As measured, unstrained BaS (Fm-3m) has a highest zone-centre phonon of 150 cm⁻¹ (infrared reflection TO mode). rock-salt BaS (Fm-3m) (+2% uniaxial strain along [110]) was studied in AM05 (remark: without LO-TO splitting), where its top zone-centre optical mode equals 155 cm⁻¹.

Within DFT (PBEsol), lithium titanosilicate (P4/nmm) (remark: without LO-TO splitting) is found to have a top zone-centre optical mode of 987 cm⁻¹.

Within Tersoff (force field), Ge5Si (P3m1) (+2.25% biaxial strain in the (11-20) plane, other dimensions held) (remark: without LO-TO splitting) is found to have a top zone-centre optical mode of 404 cm⁻¹.

MoCSi (I4mm) (-1.6% biaxial strain in the (001) plane) was studied in DFT (PBEsol) (remark: without LO-TO splitting), where its top zone-centre optical mode equals 497 cm⁻¹.